Simulation summary

| compound | symmetry | case | functional | remark | result | experiment |
|---|---|---|---|---|---|---|
| rhombohedral InGaZnO4 (IGZO) | R3m | substitutional Hg impurity at the Ga site (Hg_Ga), on 1 of 4 sublattice sites | r²SCAN0 | doubtful | theoretical widest DOS gap near the Fermi level EF 1.994 eV; net spin magnetisation per cell 1 μ_B | undoped InGaZnO4 (phase not stated): band gap = 3.4 eV |
| TiSi2O6 | C2 | P substituting for O (site 3 of 3), 16.7% P | HSE03 | doubtful | theoretical widest DOS gap near the Fermi level EF 1.729 eV | - |
| rhombohedral Na2ClBr | R-3m | neutral Cl-on-Br antisite defect (Cl_Br), 28 atoms/cell | HSE06 | - | theoretical widest DOS gap near the Fermi level EF 5.886 eV; theoretical energy of the lowest unoccupied state relative to the highest occupied state 5.886 eV | - |
| orthorhombic InS (indium monosulfide) | Pnnm | substitutional Pb impurity at the In site (Pb_In), 6.25% Pb-doped | r²SCAN | - | theoretical widest DOS gap near the Fermi level EF 0.686 eV; theoretical energy of the lowest unoccupied state relative to the highest occupied state 0.000 eV | undoped InS (orthorhombic, Pnnm): band gap = 2.11 eV (single crystal, 10 K, optical absorption) |
| monoclinic Zr2SSe3 | Cm | neutral Se-on-S antisite defect (Se_S), 36 atoms/cell | rev-vdW-DF2 | - | theoretical widest DOS gap near the Fermi level EF 0.258 eV; theoretical energy of the lowest unoccupied state relative to the highest occupied state 0.258 eV | - |
| monoclinic In4PAs3 | Cm | substitutional Si impurity at the As site (Si_As) (site 4 of 4), 16.7% Si-doped | r²SCAN | - | theoretical widest DOS gap near the Fermi level EF 0.269 eV; theoretical energy of the lowest unoccupied state relative to the highest occupied state 0.000 eV | - |
| rhombohedral Zn2SSe | R3m | neutral S-on-Se antisite defect (S_Se), 28 atoms/cell | HSE06@PBE | - | theoretical widest DOS gap near the Fermi level EF 2.653 eV; theoretical energy of the lowest unoccupied state relative to the highest occupied state 2.653 eV | - |
| monoclinic AlSc2N3 | P2/m | neutral Sc vacancy (V_Sc) (site 3 of 3), 24 atoms/cell | HSE06 | doubtful: the moment doesn't fit the electron count, so bands are partly filled on this k-mesh | theoretical widest DOS gap near the Fermi level EF 1.357 eV; theoretical energy of the lowest unoccupied state relative to the highest occupied state 0.000 eV; net spin magnetisation per cell 1.999 μ_B; maximum site-projected spin moment 0.467 μ_B | - |
| orthorhombic Zr3HfO8 | Amm2 | substitutional N impurity at the O site (N_O) (site 1 of 6), 12.5% N-doped | mBJ | doubtful | theoretical widest DOS gap near the Fermi level EF 2.116 eV | - |
| rhombohedral MoTiNa2O6 | R3 | - | PBEsol | - | theoretical widest DOS gap near the Fermi level EF 1.998 eV; theoretical energy of the lowest unoccupied state relative to the highest occupied state 1.998 eV | - |
| trigonal Sn2TiSe6 | P-3m1 | substitutional In impurity at the Sn site (In_Sn), 12.5% In-doped | r²SCAN+D3(BJ) | doubtful: the moment doesn't fit the electron count, so bands are partly filled on this k-mesh | theoretical widest DOS gap near the Fermi level EF 0.287 eV; theoretical energy of the lowest unoccupied state relative to the highest occupied state 0.000 eV | - |
| monoclinic GaIn4As5 | Cm | neutral O at an interstitial site (O_i), 30 atoms/cell | HSE06+D3(BJ) | - | theoretical widest DOS gap near the Fermi level EF 0.384 eV; theoretical energy of the lowest unoccupied state relative to the highest occupied state 0.384 eV | In0.8Ga0.2As (alloy, zinc blende, F-43m): band gap = 0.52 eV (film, 300 K, photoluminescence) |
| corundum-type gallium(III) oxide | - | neutral Ga vacancy (V_Ga), 40 atoms/cell | r²SCAN | - | theoretical widest DOS gap near the Fermi level EF 2.995 eV; theoretical energy of the lowest unoccupied state relative to the highest occupied state 0.026 eV | undoped Ga2O3 (α, corundum, R-3c): band gap = 5.1 eV |
| zinc-blende aluminum nitride | - | - | HSE06+D3(BJ) | - | theoretical widest DOS gap near the Fermi level EF 4.570 eV; theoretical energy of the lowest unoccupied state relative to the highest occupied state 4.570 eV | band gap = 5.34 eV (zinc blende, indirect) |
| orthorhombic ZnMg3O4 | Cmmm | -1% biaxial strain in the (001) plane ({110} of the parent cubic lattice) | B3LYP | - | theoretical widest DOS gap near the Fermi level EF 5.780 eV; theoretical energy of the lowest unoccupied state relative to the highest occupied state 5.780 eV | - |
| trigonal AlGaN2 | P3m1 | - | PBE0@PBE | - | theoretical widest DOS gap near the Fermi level EF 4.409 eV; theoretical energy of the lowest unoccupied state relative to the highest occupied state 4.409 eV | - |
| tetragonal Ti2ZrHfO8 | I-4 | neutral O vacancy (V_O) (site 2 of 2), 24 atoms/cell | PBE | - | theoretical widest DOS gap near the Fermi level EF 2.249 eV; theoretical energy of the lowest unoccupied state relative to the highest occupied state 0.496 eV | - |
| orthorhombic SnGeS2 | Pmn2_1 | substitutional Se impurity at the S site (Se_S) (next to 3 Sn), on 1 of 16 sublattice sites | PBE0@PBE | - | theoretical widest DOS gap near the Fermi level EF 1.746 eV; theoretical energy of the lowest unoccupied state relative to the highest occupied state 1.746 eV | - |
| tetragonal HfO2 (hafnia) | P4_2/nmc | neutral Hf vacancy (V_Hf), +3% biaxial strain in the (001) plane, 24-atom supercell | WC | - | theoretical widest DOS gap near the Fermi level EF 3.729 eV; theoretical energy of the lowest unoccupied state relative to the highest occupied state 0.244 eV | undoped HfO2 (phase not stated): band gap = 5.78 eV |
| monoclinic BiNa3O4 | P2/c | - | HSE06 | doubtful | theoretical widest DOS gap near the Fermi level EF 2.545 eV | band gap = 2.61 eV (monoclinic, powder) |
| monoclinic TiSiO4 (titanium orthosilicate) | C2 | substitutional Nb impurity at the Ti site (Nb_Ti), on 1 of 6 sublattice sites | PBEsol | - | theoretical widest DOS gap near the Fermi level EF 3.652 eV; theoretical energy of the lowest unoccupied state relative to the highest occupied state 0.164 eV | - |
| monoclinic ZnSn2O3 | P2_1/m | substitutional Au impurity at the Zn site (Au_Zn), on 1 of 4 sublattice sites | PBE+D3(BJ) | - | theoretical widest DOS gap near the Fermi level EF 0.446 eV; theoretical energy of the lowest unoccupied state relative to the highest occupied state 0.000 eV | - |
| cubic Ge3N4 (germanium(IV) nitride) | I-43d | - | LDA | - | theoretical widest DOS gap near the Fermi level EF 1.648 eV; theoretical energy of the lowest unoccupied state relative to the highest occupied state 1.648 eV | - |
| cubic WO3 (tungsten(VI) oxide) | Pm-3m | neutral O vacancy (V_O), 32 atoms/cell | HSE06 | - | theoretical widest DOS gap near the Fermi level EF 1.177 eV; theoretical energy of the lowest unoccupied state relative to the highest occupied state 0.000 eV | undoped WO3 (P21/c): band gap = 2.8 eV (approximate) |
| trigonal Ga3InSe4 | P3m1 | - | PBE+D3(BJ) | - | theoretical widest DOS gap near the Fermi level EF 0.622 eV; theoretical energy of the lowest unoccupied state relative to the highest occupied state 0.622 eV | - |
| wurtzite beryllium telluride | - | - | PBEsol | - | theoretical widest DOS gap near the Fermi level EF 2.109 eV; theoretical energy of the lowest unoccupied state relative to the highest occupied state 2.109 eV | BeTe (F-43m): band gap = 2.8 eV (indirect) |
| rock-salt PbTe | Fm-3m | Bi substituting for Pb, 1 in 16 | LDA | - | theoretical widest DOS gap near the Fermi level EF 0.445 eV; theoretical energy of the lowest unoccupied state relative to the highest occupied state 0.000 eV | undoped PbTe (rock salt, Fm-3m): band gap = 0.19 eV (4 K, earlier experiment) |
| trigonal Al2PSb | P3m1 | - | mBJ | - | theoretical widest DOS gap near the Fermi level EF 0.946 eV; theoretical energy of the lowest unoccupied state relative to the highest occupied state 0.946 eV | - |
| cubic zinc sulphide | - | - | HSE06@PBE | - | theoretical widest DOS gap near the Fermi level EF 3.163 eV; theoretical energy of the lowest unoccupied state relative to the highest occupied state 3.163 eV | band gap = 3.68 eV (zinc blende, direct, bulk) |
| defect chalcopyrite CdAl2Se4 | I-4 | neutral Al vacancy (site 1 of 2), 35-atom cell | HSE06@PBE | - | theoretical widest DOS gap near the Fermi level EF 1.292 eV; theoretical energy of the lowest unoccupied state relative to the highest occupied state 1.292 eV; net spin magnetisation per cell 1 μ_B; maximum site-projected spin moment 0.202 μ_B | undoped CdAl2Se4 (I-4): band gap = 3.07 eV (single crystal, 85 K, transmittance and reflectance) |
| orthorhombic MnNa2Cl4 | Pbam | neutral Cu at an interstitial site (Cu_i), 28 atoms/cell | PBEsol | - | theoretical widest DOS gap near the Fermi level EF 1.501 eV; theoretical energy of the lowest unoccupied state relative to the highest occupied state 0.000 eV | - |
| triclinic AlGa4InP6 | P1 | neutral In interstitial (In_i), 24 atoms/cell | PW91 | - | theoretical widest DOS gap near the Fermi level EF 0.877 eV; theoretical energy of the lowest unoccupied state relative to the highest occupied state 0.000 eV | - |